DFT results

| crystal | symmetry | case | theory | remark | result | lab value |
|---|---|---|---|---|---|---|
| HfTi7Si8 | Pm | -0.8% uniaxial strain along [100] | GGA-PBE | - | density of states within about 0.4 eV of the Fermi level 0.403 states/eV per atom; energy relative to the unstrained cell 0.810 meV/atom; uniaxial stress, positive in tension -2.130 GPa | - |
| Co3Ti3Ge2Si | No. 174 | under uniaxial strain of +3.6% in the [1-100] direction | r²SCAN | - | volume 13.4 Å³/atom | - |
| CsNaF2 | R-3m | - | PBE+D3(BJ) | - | energy of formation -2.65 eV/atom | - |
| LaSc3N4 (lanthanum scandium nitride) | No. 221 | Imma configuration, 50% heteroatomic pairs | GGA-PBEsol | doubtful: it includes the strain energy of another functional's geometry | energy of formation -1.85 eV/atom | - |
| AlB3N4 | No. 25 | P = 6 GPa | rev-vdW-DF2 | - | longest distance from B to its first shell of neighbours 1.493 Å; change in volume -10.02 % | - |
| intermetallic LiCdAuSn | No. 216 | at the lattice parameters of LiMgAuSn | WC | - | calculated band gap 0.00 eV | - |
| W2MoSe6 (tungsten molybdenum selenide) | - | two-dimensional structure, at the lattice parameters of W2MoS6 | GGA-PBEsol | - | ionization energy 5.07 eV | - |
| CaCd2As2 (calcium cadmium arsenide) | No. 164 | -1.5% (0001) biaxial strain | r²SCAN | - | volume 23.7 Å³/atom | unstrained CaCd2As2 (P-3m1): volume 23.99 Å³/atom (diffraction) |
| NiAu2O4 (nickel gold oxide) | No. 88 | - | MACE-MPA-0 (machine-learned potential) | doubtful: it relaxed to a cell whose proportions differ from the given one's by over 8% | volume 12.2 Å³/atom | - |
| WMoS2Se2 | P3m1 | +4.5% biaxial strain in the (0001) plane, other dimensions held | GFN1-xTB (tight binding) | - | energy relative to the unstrained cell 41.82 meV/atom; mean in-plane stress, positive in tension 7.554 GPa | - |
| rutile GeO2 | P42/mnm | +1.5% biaxial strain in the (001) plane | r²SCAN | - | energy relative to the unstrained cell 4.657 meV/atom; mean in-plane stress, positive in tension 5.694 GPa | - |
| hcp metallic silver | No. 194 | starting from hexagonal close packing | revPBE | - | density of states within about 0.2 eV of the Fermi level 0.287 states/eV per atom; mean Fermi velocity 13.46 10⁵ m/s; energy relative to the fcc structure 4.16 meV/atom | - |
| CuFeI4 (copper iron iodide) | No. 8 | biaxially strained by -4.5% in the (001) plane, cell otherwise fixed | LDA | - | calculated band gap 0.00 eV | - |
| HfVN2 (hafnium vanadium nitride) | No. 187 | +1.2% (0001) biaxial strain | PW91 | - | density of states within about 0.2 eV of the Fermi level 0.505 states/eV per atom; mean Fermi velocity 3.152 10⁵ m/s | - |
| bismuth iron oxide | No. 160 | P = 8 GPa | r²SCAN | - | density of states within about 0.2 eV of the Fermi level 0.400 states/eV per atom; spin polarisation near the Fermi level -52.41 %; largest spin moment on one atom 3.358 μB | BiFeO3 (R3c) at ambient pressure: ordered moment 3.8 μB (for Fe, approximate) |
| In2GaP3 (indium gallium phosphide) | No. 156 | - | GFN1-xTB (tight binding) | - | volume 24.9 Å³/atom | - |